Simulation summary

MACE-MPA-0 (machine-learned potential) gives IrPt (P4/mmm) (remark: without LO-TO splitting) a top zone-centre optical mode of 170 cm-1. PBE predicts that TiCo$_2$Al$_2$ (I4/mmm, no. 139) has a polycrystalline transverse sound velocity of 3.524 km/s and a Debye temperature derived from elastic moduli of 492.9 K. r2SCAN predicts that InCuO (P4$_3$22, no. 95) (at p = 3 GPa) has a cell length a of 4.735 angstrom, a unit-cell edge length c of 9.214 angstrom, a volumetric mass density of 6.248 g/cm^3, a mean NN distance of 1.980 angstrom, a shortest center-to-vertex distance in the Cu coordination polyhedron of 1.819 angstrom and a distance from Cu to its farthest first-shell neighbor of 1.819 angstrom. GFN1-xTB (tight binding) predicts that HfSi$_5$C$_6$ (P3m1, no. 156) has a single-crystal elastic constant C33 of 358.6 GPa and a single-crystal elastic constant C44 of 4.26 GPa. MS2 gives KAg$_3$Li$_4$S$_4$ (P$\bar{4}$3m, no. 215) an electron band mass of 0.22 mₑ. PBEsol predicts that InAl$_2$As$_3$ (P3m1, no. 156) (-2% (0001) biaxial strain) has an atomic volume of 23.9 Å^3/atom. rev-vdW-DF2 gives ordered ZnS$_{0.5}$Se$_{0.5}$ (P$\bar{4}$m2, no. 115) (remark: without LO-TO splitting) a top zone-centre optical mode of 280 cm-1. PBEsol gives Pd$_6$GeSi$_2$ (P$\bar{6}$, no. 174) (at p = 6 GPa) a cell length a of 6.509 angstrom, a unit-cell edge length c of 3.384 angstrom, a volumetric mass density of 10.26 g/cm^3, a mean NN distance of 2.458 angstrom, a shortest center-to-vertex distance in the Ge coordination polyhedron of 2.424 angstrom and a distance from Ge to its farthest first-shell neighbor of 2.698 angstrom. PBEsol predicts that SrMgOS (R3m, no. 160) has an electron band mass of 0.30 mₑ. PBEsol predicts that MnFeGe (P6$_3$/mmc, no. 194) (+6.75% [1$\bar{1}$00]/[0001] shear strain) has a magnetic moment per atom of 0.91 μB per atom. PBE+D3(BJ) gives ordered AlSe$_{0.875}$S$_{0.125}$ (Cm, no. 8) (lattice parameters set to Ga$_8$Se$_7$S values) a mean NN distance of 2.435 angstrom and a mean bond length between the Al site and its 4 nearest neighbours of 2.471 angstrom. LDA predicts that ordered Ge$_{0.5}$Si$_{0.5}$O$_2$ (Cc, no. 9) has an electron band mass of 0.65 mₑ. PBE predicts that Ba$_2$TiSnO$_6$ (Fm$\bar{3}$m, no. 225) (lattice parameters set to Ba$_2$ZrSnO$_6$ values) (remark: without LO-TO splitting) has a top zone-centre optical mode of 624 cm-1. rev-vdW-DF2 gives Ge2As2STe4 (R3m) (-1% biaxial strain in the (0001) plane) an out-of-plane strain ε$_⊥$ for the (0001) orientation of 0.963 %. r2SCAN predicts that B3PAs2 (Imm2) (+2.4% biaxial strain in the (100) plane) has a cell length a of 3.306 angstrom, a b-axis lattice constant of 10.21 angstrom, a unit-cell edge length c of 4.815 angstrom, a volumetric mass density of 4.358 g/cm^3, a mean NN distance of 2.024 angstrom and a shortest center-to-vertex distance in the As coordination polyhedron of 2.074 angstrom. r2SCAN predicts that Ti4Ru2CN (P-3m1) has a volumetric mass density of 7.003 g/cm^3, a mean NN distance of 2.240 angstrom, a cell length a of 2.963 angstrom, a unit-cell edge length c of 13.09 angstrom and a mean bond length between the Ru site and its 12 nearest neighbours of 2.814 angstrom. PBE predicts that TmPrFe$_4$Co$_{13}$ (R3m, no. 160) has a formation energy per atom of -0.08 eV per atom. Experimentally, unstrained Li2CoCl4 (Cmmm) has a saturation moment per atom of 0.34 μB (powder, in a saturating field, 2.5 K, SQUID magnetisation at 70 kOe). LDA+U predicts that Li$_2$CoCl$_4$ (Cmmm, no. 65) (uniaxially strained by +1.6% along [100]) has a magnetic moment per atom of 0.43 μB per atom. PBE predicts that ScBi$_2$AlO$_6$ (R3, no. 146) has a compression modulus of 140 GPa. PBE+D3 predicts that Ag$_6$ZnSn (Pmm2, no. 25) (at p = 10 GPa) has a DOS near E$_F$ (about ±0.2 eV) of 0.308 states/eV per atom. PBE gives NaHZnP$_2$O$_7$ (P$\bar{1}$, no. 2) (+3% axial strain along [100] at fixed cross-section) an electron band mass of 0.49 mₑ. PET-OMat-S (machine-learned potential) predicts that Ta$_2$Cu (P4/mmm, no. 123) has a Hill shear modulus of 37.21 GPa, an aggregate Young's modulus Y (VRH) of 103.8 GPa, a single-crystal elastic constant C11 of 209.9 GPa, a single-crystal elastic constant C12 of 153.8 GPa, a single-crystal elastic constant C13 of 136.6 GPa and a single-crystal elastic constant C33 of 209.7 GPa. PBE gives La$_2$MoSbSe$_2$ (P$\bar{4}$m2, no. 115) (at p = 2 GPa) an atomic volume of 25.9 Å^3/atom. WC gives Rb2AuInI6 (Fm-3m) a formation energy per atom of -0.94 eV per atom.